With PBE0, we obtain for VFeSb in F-43m a calculated bandgap energy of 2.14 eV.
With DFT (PBEsol), we obtain for HfTi2GeO8 in Immm a calculated lowest direct bandgap of 1.796 eV.
Calculations on TiPt6Pd in P4/mmm (at 15 GPa) with PET-OMAD-S (machine-learned potential) (remark: without LO-TO splitting) yield a highest Γ-point phonon frequency of 237 cm^-1.
Calculations on MgSc2CAs in P4/mmm, No. 123 with HSE06 hybrid DFT yield a density of electronic states g(E) within roughly 0.2 eV on either side of the Fermi level of 0.318 states/eV per atom, a G_VRH of 80.41 GPa, an E_Hill of 191.8 GPa, an elastic stiffness constant C11 of 234.5 GPa, an elastic stiffness constant C12 of 46.63 GPa and an elastic stiffness constant C13 of 41.09 GPa.
With r2SCAN+rVV10, we obtain for CaSn3PbS5 in Imm2, No. 44 (remark: doubtful: the cell and its end members may not have kept one structure) an energy relative to the composition-weighted average of CaPb4S5 and CaSn4S5 in their Immm forms of -0.482 meV per atom.
With HISS, we obtain for MoSbBi in I4/mmm (+0.5% biaxial strain in the (001) plane) a density of electronic states g(E) within roughly 0.2 eV on either side of the Fermi level of 0.417 states/eV per atom.
With evGW0@r2SCAN, we obtain for GaAlBP3 in P3m1 (+1.5% biaxial strain in the (0001) plane) a calculated bandgap energy of 1.97 eV.
With r2SCAN+rVV10, we obtain for Ta2CO in P4/mmm, No. 123 a density of electronic states g(E) within roughly 0.2 eV on either side of the Fermi level of 0.455 states/eV per atom and a mean Fermi velocity ⟨vF⟩ of 6.497 10⁵ m/s.
With r2SCAN meta-GGA, we obtain for AuPd4 in I4/mmm a density of 13.30 g/cm³, an average nearest-neighbour interatomic distance of 2.722 Å, an a-axis lattice constant of 3.269 Å, a c lattice constant of 14.54 Å and an average distance from the Pd site to its first coordination shell of 2.893 Å.
Calculations on AgCuC2 in C2/m, No. 12 with DFT-LDA yield a density of electronic states g(E) within roughly 0.2 eV on either side of the Fermi level of 0.344 states/eV per atom and a mean Fermi velocity ⟨vF⟩ of 6.312 10⁵ m/s.
Calculations on K2CuF2Br2 in C2/m, No. 12 with BEEF-vdW yield a formation enthalpy of -1.87 eV atom⁻¹.
With HSE06+D3(BJ), we obtain for TaWMo2S8 in P3m1, No. 156 (ε_biax = +1.5% in the (0001) plane) a density of electronic states g(E) within roughly 0.4 eV on either side of the Fermi level of 0.150 states/eV per atom, a total energy per atom referenced to zero strain of 7.593 meV per atom and an avg. in-plane stress (+ = tension) of 4.654 GPa.
With r2SCAN meta-GGA, we obtain for wurtzite magnesium oxide an a-axis lattice constant of 3.284 Å, a c lattice constant of 5.024 Å, a density of 2.852 g/cm³, an average nearest-neighbour interatomic distance of 1.968 Å and an average distance from O to its 4 nearest neighbors of 1.972 Å. In the lab, MgO (Fm-3m) shows a density of 3.5 g/cm³ (theoretical density).
With DFT (PBEsol), we obtain for BaPdZn2 in R-3m, No. 166 (constrained to the BaCuZn2 lattice) a lowest zone-center optical phonon frequency (negative if imaginary) of 54.11 cm^-1.
With r2SCAN+D3(BJ)-ATM, we obtain for LaPdCu2 in R3m, No. 160 a cell volume per atom of 19.1 Å³/atom.
With optB88-vdW, we obtain for Cu3SbS4 in P-43m, No. 215 (remark: without LO-TO splitting) a highest Γ-point phonon frequency of 294 cm^-1. In the lab, Cu3SbS4 (I-42m) shows a highest zone-centre phonon of 340 cm⁻¹ (nanostructure, micro-Raman).
With TM, we obtain for In2SbTe in P4/mmm, No. 123 a ρλ perpendicular to the c-axis of 15.46 10⁻¹⁶ Ω m² and a ρλ product along [001] of 17.28 10⁻¹⁶ Ω m².
With HSE06 hybrid DFT, we obtain for SrCuGa3 in I4mm a density of electronic states g(E) within roughly 0.2 eV on either side of the Fermi level of 0.308 states/eV per atom.
Calculations on WMoPt2Al4 in Pmmm, No. 47 with HSEsol yield a cell volume per atom of 14.6 Å³/atom.
Calculations on In2Al4Sb3As3 in P3m1, No. 156 with DFT (PBEsol) yield a calculated bandgap energy of 0.00 eV.
With DFT (PBEsol), we obtain for Mg3Zr in P4/mmm, No. 123 a density of electronic states g(E) within roughly 0.2 eV on either side of the Fermi level of 0.623 states/eV per atom, a mean Fermi velocity ⟨vF⟩ of 4.839 10⁵ m/s, a G_VRH of 32.42 GPa, an E_Hill of 80.66 GPa, an elastic stiffness constant C11 of 88.85 GPa and an elastic stiffness constant C12 of 34.71 GPa.
With HSE06+D3, we obtain for CdI2-type silicon disulfide (ε_biax = +1.5% in the (0001) plane) an a-axis lattice constant of 3.306 Å, a c lattice constant of 5.938 Å, a density of 2.724 g/cm³, an average nearest-neighbour interatomic distance of 2.304 Å, a shortest bond length from S to its first coordination sphere of 2.304 Å and a largest S–ligand distance in the first coordination shell of 2.304 Å. In the lab, unstrained SiS2 (Ibam) shows a density of 2020 kg/m³ (298 K).
Calculations on MgZnSSe in R3m, No. 160 (ε_biax = -0.8% in the (10-10) plane) with r2SCAN meta-GGA yield a calculated lowest direct bandgap of 2.544 eV.
Calculations on Sn2STeSe2 in Cm, No. 8 with r2SCAN+rVV10 yield a cell volume per atom of 34.1 Å³/atom.
Calculations on VMoGe4 in C2/m, No. 12 with HSE12 yield a density of electronic states g(E) within roughly 0.4 eV on either side of the Fermi level of 0.275 states/eV per atom.
With DFT (PBEsol), we obtain for Ba2InO3F in P4/nmm (-1% biaxial strain in the (001) plane) a total energy per atom referenced to zero strain of 1.696 meV per atom and an avg. in-plane stress (+ = tension) of -1.619 GPa.
Calculations on Cs2AcLaSe4 in P2/m, No. 10 with PET-MAD-S 1.6 (machine-learned potential) yield a G_VRH of 20.03 GPa, an E_Hill of 49.73 GPa, a Γ-point frequency of the computational cell's topmost phonon branch of 155.8 cm^-1, a νH of 0.241, an aggregate compressional wave velocity VP of 3.327 km s⁻¹ and a transverse wave speed cT in a polycrystalline solid of 1.943 km s⁻¹.
Calculations on Ir6Zn3ZrAl2 in Immm, No. 71 with HSE06 hybrid DFT yield a density of electronic states g(E) within roughly 0.4 eV on either side of the Fermi level of 0.176 states/eV per atom.
Calculations on MgNiP in P4/nmm with DFT-LDA yield a density of electronic states g(E) within roughly 0.2 eV on either side of the Fermi level of 0.484 states/eV per atom, a G_VRH of 61.48 GPa, an E_Hill of 158.0 GPa, an elastic stiffness constant C11 of 202.8 GPa, an elastic stiffness constant C12 of 65.60 GPa and an elastic stiffness constant C13 of 88.65 GPa.
With DFT (PBEsol), we obtain for SrCaMg4Al2Sn2 in Amm2, No. 38 (remark: without LO-TO splitting) a highest Γ-point phonon frequency of 323 cm^-1.
With PET-OMAD-S (machine-learned potential), we obtain for In4Al3P6Sb in Cm (+3% shear strain between [001] and [010]) a lowest zone-center optical phonon frequency (negative if imaginary) of 48.60 cm^-1.
With PET-OMAD-S (machine-learned potential), we obtain for NbMoN in Pmn21 a cell volume per atom of 12.5 Å³/atom.